Computed values

Crystal & Symmetry & Method & Volume [A^3/atom] & experiment \\
\hline
Nb2W5 & R-3m & DFT (r2SCAN) & 16.4 & - \\
LaHfTaIr2 intermetallic & I-4m2 & DFT (r2SCAN) & 21.7 & - \\
Ca3Mg7Pt4 intermetallic & C2/m & DFT (r2SCAN) & 21.4 & - \\
C5H3Ag2N3O5 & P2_1/c & r²SCAN+rVV10 & 10.6 & volume 11.20 Å³/atom (150 K, diffraction) \\
Nb5AlSn2 intermetallic & I4/mcm & DFT (r2SCAN) & 18.5 & - \\
C2H14N2Nd2O16S4 & P2_1/c & r²SCAN+rVV10 & 10.2 & volume 10.31 Å³/atom (293 K, diffraction) \\
scandium titanium aluminum nitride Sc2Ti4Al3N3 & C2/c & DFT (r2SCAN) & 14.0 & - \\
TlOF & Pnma & DFT (r2SCAN) & 13.4 & - \\
MnPd6Cu2 intermetallic & C2/m & DFT (r2SCAN) & 14.4 & - \\
C8H16Au2N8Zn & C2/m & r²SCAN+rVV10 & 10.2 & volume 10.98 Å³/atom (200 K, diffraction) \\
zirconium osmium carbide Zr4Os2C & Fd-3m & DFT (r2SCAN) & 17.3 & - \\
magnesium cobalt oxide Mg2Co3O8 & P-1 & r²SCAN+U & 9.7 & - \\
Li2Yb5O4(BO3)3 & P2_1/m & DFT (r2SCAN) & 11.6 & volume 11.65 Å³/atom (diffraction) \\
Cs2CaYbP2 & P-4m2 & r²SCAN+rVV10 & 33.7 & - \\
Nb2CSe & P6_3/mmc & DFT (r2SCAN) & 14.9 & - \\
RaHAt & P4/nmm & r²SCAN+rVV10 & 32.3 & - \\